## monoclinic titanium(II) chloride (TiCl2) (C2/m)
HSE06+D3 results
unit-cell edge length a: 13.04 Å
unit-cell parameter b: 3.197 Å
length of lattice vector c: 5.837 Å
density: 3.307 g/cm³
average nearest-neighbor distance: 2.429 Å
β (conventional cell): 101.2 deg
lab value: TiCl2 (P-3m1): density 3.13 g/cm³ (298 K)

## monoclinic ZrTi2O6 (C2)
PBEsol results
unit-cell edge length a: 10.33 Å
unit-cell parameter b: 5.714 Å
length of lattice vector c: 6.390 Å

## cinnabar-type mercury(II) selenide (P3_221), silicon replacing mercury (Si(Hg)), sublattice concentration 1/12
r²SCAN+rVV10 results
unit-cell edge length a: 4.150 Å
length of lattice vector c: 9.921 Å
average bond length at the dopant site (2 nearest neighbors): 2.541 Å
relative change in volume per atom: -2.711 %

## trigonal CaCo2P2 (P3_221)
r2SCAN results
unit-cell edge length a: 6.315 Å
length of lattice vector c: 6.537 Å

## monoclinic Ag2HgSiSe3Te (Cm), sulfur replacing selenium (S(Se)) (site 2 of 2), sublattice concentration 1/12
r2SCAN results
unit-cell edge length a: 8.507 Å
unit-cell parameter b: 8.372 Å
length of lattice vector c: 7.327 Å
average bond length at the dopant site (4 nearest neighbors): 2.515 Å
relative change in volume per atom: -0.867 %

## orthorhombic Cs2AuBi (Cmcm)
r2SCAN results
unit-cell edge length a: 11.90 Å
unit-cell parameter b: 8.029 Å
length of lattice vector c: 7.490 Å

## monoclinic ordered In0.875Ga0.125As0.625Sb0.375 (Pm)
r2SCAN results
unit-cell edge length a: 6.212 Å
unit-cell parameter b: 4.396 Å
length of lattice vector c: 17.64 Å

## HfIn2 (P4/mmm), Sn substituting for In, 1 in 16
r2SCAN results
unit-cell edge length a: 3.124 Å
length of lattice vector c: 7.239 Å
average bond length at the dopant site (9 nearest neighbors): 3.087 Å
relative change in volume per atom: 0.288 %

## tetragonal Zr3Se2 (I4/mmm), carbon replacing selenium (C(Se)), 10% C-doped
r2SCAN results
unit-cell edge length a: 3.603 Å
length of lattice vector c: 16.66 Å
average bond length at the dopant site (5 nearest neighbors): 2.316 Å
relative change in volume per atom: -3.323 %

## monoclinic ordered In0.125Ga0.875Sb (Cm), arsenic replacing antimony (As(Sb)) (site 8 of 8), sublattice concentration 1/24
r2SCAN results
unit-cell edge length a: 7.546 Å
unit-cell parameter b: 4.359 Å
length of lattice vector c: 28.64 Å
average bond length at the dopant site (4 nearest neighbors): 2.518 Å
relative change in volume per atom: -0.833 %

## Heusler FeCo2Ge, molybdenum replacing iron (Mo(Fe)), sublattice concentration 1/8
r2SCAN results
unit-cell edge length a: 5.727 Å
average bond length at the dopant site (8 nearest neighbors): 2.535 Å
relative change in volume per atom: 1.291 %

## monoclinic Y3Cu2Ga9 (C2/m), cadmium replacing gallium (Cd(Ga)) (6-fold site), sublattice concentration 1/18
r2SCAN results
remark: doubtful: the cells may differ in a second way, such as a distortion that only some of them made, so their differences needn't come from the stated change
unit-cell edge length a: 12.88 Å
unit-cell parameter b: 9.912 Å
length of lattice vector c: 4.187 Å
average bond length at the dopant site (6 nearest neighbors): 2.748 Å
relative change in volume per atom: 1.440 %

## BaLaSb (I4/mmm), Sn substituting for Sb, 1 in 10
r2SCAN results
unit-cell edge length a: 5.017 Å
length of lattice vector c: 18.53 Å
average bond length at the dopant site (9 nearest neighbors): 3.540 Å
relative change in volume per atom: 0.568 %

## orthorhombic trilead tetraoxide (Pb3O4) (Pbam), tin replacing lead (Sn(Pb)) (site 1 of 2), sublattice concentration 1/12
r2SCAN results
unit-cell edge length a: 6.951 Å
unit-cell parameter b: 9.897 Å
length of lattice vector c: 3.415 Å
average bond length at the dopant site (6 nearest neighbors): 2.110 Å
relative change in volume per atom: -1.554 %

## orthorhombic SrCuMnSe3 (Cmcm)
r2SCAN results
unit-cell edge length a: 3.980 Å
unit-cell parameter b: 13.27 Å
length of lattice vector c: 9.940 Å

## orthorhombic PtNi2Cu3Al6 (Fmm2), iron replacing aluminum (Fe(Al)) (next to 6 Al, 2 Cu, 4 Ni and 2 Pt), sublattice concentration 1/12
r2SCAN results
unit-cell edge length a: 5.910 Å
unit-cell parameter b: 5.917 Å
length of lattice vector c: 17.49 Å
average bond length at the dopant site (14 nearest neighbors): 2.717 Å
relative change in volume per atom: -0.254 %

## trigonal Au7Ag2 (P-31m)
r2SCAN results
unit-cell edge length a: 5.026 Å
length of lattice vector c: 7.176 Å

## MgRh3In2 (P4/mmm), Pb substituting for In, 1 in 8
r2SCAN results
unit-cell edge length a: 3.191 Å
length of lattice vector c: 9.472 Å
average bond length at the dopant site (14 nearest neighbors): 2.956 Å
relative change in volume per atom: 0.959 %

## orthorhombic KH2N (P2_12_12)
r2SCAN results
unit-cell edge length a: 4.588 Å
unit-cell parameter b: 5.407 Å
length of lattice vector c: 4.114 Å

## tetragonal Na4UO5 (I4/m)
HSE06 results
unit-cell edge length a: 7.570 Å
length of lattice vector c: 4.617 Å
density: 5.147 g/cm³
average nearest-neighbor distance: 2.168 Å
minimum distance between any two atoms: 2.000 Å
lab value: a = 7.549, c = 4.637 Å (300 K, powder X-ray diffraction)

## monoclinic Pb5S2I6 (C2/m)
r²SCAN+rVV10 results
unit-cell edge length a: 14.40 Å
unit-cell parameter b: 4.450 Å
length of lattice vector c: 14.64 Å
density: 6.652 g/cm³
average nearest-neighbor distance: 3.003 Å
β (conventional cell): 98.05 deg
lab value: a = 14.338, b = 4.437, c = 14.552 Å (single crystal, single-crystal X-ray diffraction, on the paper's own axes), density 6.743 g/cm³ (monoclinic, calculated from lattice parameters, X-ray)

## cubic iron monosilicide (FeSi) (Pm-3m), gallium replacing silicon (Ga(Si)), sublattice concentration 1/16
r2SCAN results
unit-cell edge length a: 2.732 Å
average bond length at the dopant site (8 nearest neighbors): 2.409 Å
relative change in volume per atom: 0.548 %

## WRh2Co (Amm2)
PBEsol results
unit-cell edge length a: 4.236 Å
unit-cell parameter b: 5.365 Å
length of lattice vector c: 9.212 Å

## alpha-molybdenum diboride, nitrogen replacing boron (N(B)), 6.25% N-doped
r2SCAN results
unit-cell edge length a: 3.007 Å
length of lattice vector c: 3.428 Å
average bond length at the dopant site (3 nearest neighbors): 1.651 Å
relative change in volume per atom: 2.472 %